With DFT (PBEsol), we obtain for a $\mathrm{Mn_{Ni}}$ center in monoclinic YRh$_{2}$NiB (P2/m) (sublattice concentration 1/6) a unit-cell edge length a of 3.970 Å, a cell length b of 4.157 Å, a unit cell dimension c of 4.158 Å, a ⟨d$_{NN}$⟩ (dopant site, 2-fold coordination) of 2.004 Å and an atomic volume change ΔΩ/Ω$_{0}$ of 0.600 %.
Calculations on a $\mathrm{Cr_{Mg}}$ center in zincblende magnesium selenide (dopant: Cr, 12.5%) with DFT (r2SCAN) yield a unit-cell edge length a of 5.934 Å, a ⟨d$_{NN}$⟩ (dopant site, 4-fold coordination) of 2.547 Å and an atomic volume change ΔΩ/Ω$_{0}$ of -0.642 %.
With DFT (r2SCAN), we obtain for tetragonal ScZrGe (P4/nmm) a unit-cell edge length a of 4.071 Å, a unit cell dimension c of 7.552 Å, a mass density of 5.541 g/cm^3, an average nearest-neighbour interatomic distance of 2.836 Å and a shortest interatomic contact of 2.814 Å.
With DFT (r2SCAN), we obtain for La substituting for Y (site 1 of 2) in Y6GaTe5 (C2/m) (1 in 18) a unit-cell edge length a of 7.549 Å, a cell length b of 13.09 Å, a unit cell dimension c of 7.544 Å, a ⟨d$_{NN}$⟩ (dopant site, 6-fold coordination) of 3.191 Å and an atomic volume change ΔΩ/Ω$_{0}$ of 0.877 %.
With DFT (r2SCAN), we obtain for a $\mathrm{S_{Se}}$ center (site 4 of 6) in monoclinic BiSb$_{3}$Se$_{6}$ (P2$_{1}$/m) (sublattice concentration 1/24) a unit-cell edge length a of 11.90 Å, a cell length b of 4.054 Å, a unit cell dimension c of 12.64 Å, an average distance from the dopant site to its nearest neighbor of 2.449 Å and an atomic volume change ΔΩ/Ω$_{0}$ of -0.607 %.
With DFT (r2SCAN), we obtain for monoclinic MnPt$_{2}$Ag (P2/m) a unit-cell edge length a of 2.824 Å, a cell length b of 2.825 Å and a unit cell dimension c of 7.744 Å.
With DFT (r2SCAN), we obtain for a $\mathrm{Ge_{Si}}$ center (site 2 of 2) in rhombohedral W$_{2}$TiSi$_{2}$C$_{5}$ (R3m) (sublattice concentration 1/8) a unit-cell edge length a of 3.158 Å, a unit cell dimension c of 41.59 Å, a ⟨d$_{NN}$⟩ (dopant site, 4-fold coordination) of 1.989 Å and an atomic volume change ΔΩ/Ω$_{0}$ of 0.756 %.
With DFT (r2SCAN), we obtain for a $\mathrm{Cr_{Co}}$ center in tetragonal Ta$_{2}$Co (I4/mcm) (sublattice concentration 1/8) a unit-cell edge length a of 6.082 Å, a unit cell dimension c of 5.005 Å, a ⟨d$_{NN}$⟩ (dopant site, 10-fold coordination) of 2.602 Å and an atomic volume change ΔΩ/Ω$_{0}$ of 0.903 %.
With r2SCAN+D3(BJ), we obtain for rhombohedral Hf$_{2}$VS$_{6}$ (R-3) a unit-cell edge length a of 6.109 Å, a unit cell dimension c of 17.33 Å, a mass density of 5.339 g/cm^3, an average nearest-neighbour interatomic distance of 2.438 Å and an average interlayer spacing of 5.777 Å.
Calculations on hexagonal barium disilicide (BaSi$_{2}$) (P6/mmm) with DFT (r2SCAN) yield a unit-cell edge length a of 4.117 Å and a unit cell dimension c of 5.127 Å. In the lab, it shows a = 4.39, c = 4.83 Å (diffraction).
With DFT (r2SCAN), we obtain for a $\mathrm{Ag_{In}}$ center in tetragonal InSn$_{3}$ (I4/mmm) (sublattice concentration 1/9) a unit-cell edge length a of 4.657 Å, a unit cell dimension c of 9.925 Å, a ⟨d$_{NN}$⟩ (dopant site, 12-fold coordination) of 3.255 Å and an atomic volume change ΔΩ/Ω$_{0}$ of -0.966 %.
With DFT (r2SCAN), we obtain for a $\mathrm{Zn_{Si}}$ center (9-fold site) in orthorhombic pentatantalum trisilicide (Ta$_{5}$Si$_{3}$) (Fmmm) (sublattice concentration 1/12) a unit-cell edge length a of 9.233 Å, a cell length b of 9.234 Å, a unit cell dimension c of 11.89 Å, a ⟨d$_{NN}$⟩ (dopant site, 9-fold coordination) of 2.598 Å and an atomic volume change ΔΩ/Ω$_{0}$ of 0.298 %.
With DFT (PBEsol), we obtain for a $\mathrm{Ba_{La}}$ center in cubic LaYIrZn (F-43m) (sublattice concentration 1/8) a unit-cell edge length a of 7.074 Å, a ⟨d$_{NN}$⟩ (dopant site, 8-fold coordination) of 3.175 Å and an atomic volume change ΔΩ/Ω$_{0}$ of 0.807 %.
With DFT (PBEsol), we obtain for Ni substituting for Co in LaCo2 (Fd-3m) (1 in 16) a unit-cell edge length a of 7.139 Å, a ⟨d$_{NN}$⟩ (dopant site, 6-fold coordination) of 2.537 Å and an atomic volume change ΔΩ/Ω$_{0}$ of -0.166 %.
Calculations on monoclinic SrCaO$_{4}$ (C2/m) with hybrid DFT (HSE06) yield a unit-cell edge length a of 5.977 Å, a cell length b of 4.771 Å, a unit cell dimension c of 5.871 Å, a mass density of 3.808 g/cm^3, an average nearest-neighbour interatomic distance of 1.795 Å and a conventional unit cell angle β of 93.01 deg.
Calculations on a $\mathrm{Ni_{Cu}}$ center in cubic TaPtCu$_{4}$ (F-43m) (sublattice concentration 1/16) with DFT (r2SCAN) yield a unit-cell edge length a of 6.733 Å, a ⟨d$_{NN}$⟩ (dopant site, 6-fold coordination) of 2.383 Å and an atomic volume change ΔΩ/Ω$_{0}$ of -0.305 %.
Calculations on a 2D form of Zr$_{2}$SSe$_{3}$ with DFT (PBEsol) yield a unit-cell edge length a of 12.85 Å, a cell length b of 22.27 Å and a thickness between the outermost atoms of 3.196 Å.
With DFT (PBEsol), we obtain for a (100) film of KGeF3 (about 14 Å thick (on the ordered crystal's own axes)) a unit-cell edge length a of 5.588 Å, a cell length b of 7.235 Å, an average nearest-neighbour interatomic distance of 2.016 Å and a thickness between the outermost atoms of 11.71 Å.
With hybrid DFT (HSE06), we obtain for a $\mathrm{Cl_{F}}$ center (next to 1 Ga) in MgAg$_{2}$GaF$_{7}$ weberite (sublattice concentration 1/28) a unit-cell edge length a of 7.329 Å, a cell length b of 10.35 Å, a unit cell dimension c of 7.874 Å, an average distance from the dopant site to its nearest neighbor of 2.394 Å and an atomic volume change ΔΩ/Ω$_{0}$ of 2.244 %.
With DFT (r2SCAN), we obtain for a $\mathrm{Zn_{Ga}}$ center (site 2 of 2) in monoclinic SrPd$_{2}$Ga (C2/m) (sublattice concentration 1/9) a unit-cell edge length a of 9.892 Å, a cell length b of 5.712 Å, a unit cell dimension c of 8.857 Å, a ⟨d$_{NN}$⟩ (dopant site, 6-fold coordination) of 2.586 Å and an atomic volume change ΔΩ/Ω$_{0}$ of -0.181 %.
Calculations on Se substituting for I (5-fold site) in Cs3LaI6 (P42/m) (1 in 24) with hybrid DFT (HSE06) yield a unit-cell edge length a of 10.79 Å, a unit cell dimension c of 8.993 Å, an average distance from the dopant site to its nearest neighbor of 2.920 Å and an atomic volume change ΔΩ/Ω$_{0}$ of 0.830 %.
With DFT (r2SCAN), we obtain for Al2NP (P-4m2) a unit-cell edge length a of 3.482 Å and a unit cell dimension c of 4.884 Å.
Calculations on Ta2RuNiSn2 (I-42d) with DFT (r2SCAN) yield a unit-cell edge length a of 6.082 Å and a unit cell dimension c of 12.12 Å.
With DFT (r2SCAN), we obtain for W3Mo3RuIr (R3) a unit-cell edge length a of 7.036 Å and a unit cell dimension c of 8.611 Å.